First-principles data

vdW-DF2 run on Co2ZrLaGe2 (P-3m1, trigonal) finished: atomic volume = 20.0 Å3/atom
GGA-PBEsol run on Ir4La2Mg3Ca (C222, orthorhombic) finished: formation enthalpy = -0.35 eV atom⁻¹
r²SCAN run on Pt6CaB2 (P6/mmm, hexagonal), at 4.5 GPa finished: volume change = -2.329 %
SevenNet-l3i5 (machine-learned potential) run on ScBa2N4 (I4/mmm, tetragonal) finished: lowest optical phonon frequency at Γ (imaginary shown as negative) = 68.91 1/cm
MACE-MPA-0 (machine-learned potential) run on PdCuRu10 (P-6m2, hexagonal) finished: lowest optical phonon frequency at Γ (imaginary shown as negative) = 34.83 1/cm
GGA-PBEsol run on Pb2SnSe3 (P-3m1) finished: calculated band gap Eg = 0.00 eV [experiment: Pb2SnSe3 (alloy, Fm-3m): band gap = 0.1 eV (film, doped, 2 K, infrared Landau-level magneto-spectroscopy)]
r²SCAN run on NiPtGe2 (Pm, monoclinic), +2.4% biaxial strain in the (100) plane finished: distance from germanium to the furthest atom in its first coordination sphere = 3.002 Å, strain along the (100) plane normal = -2.557 %
DFT-LDA run on ordered NiSi0.25Ge0.75 (Pm, monoclinic), -1.5% biaxial strain in the (010) plane finished: atomic volume = 12.2 Å3/atom